Simulation summary

MoSSe (space group #187), +1% strain along [0001], no Poisson relaxation by PBE0@PBE → computed electronic band gap 1.92 eV [experimental value: MoSSe (P3m1): optical gap 1.78 eV (film, 1 layer, 0 K, photoluminescence of the neutral exciton)]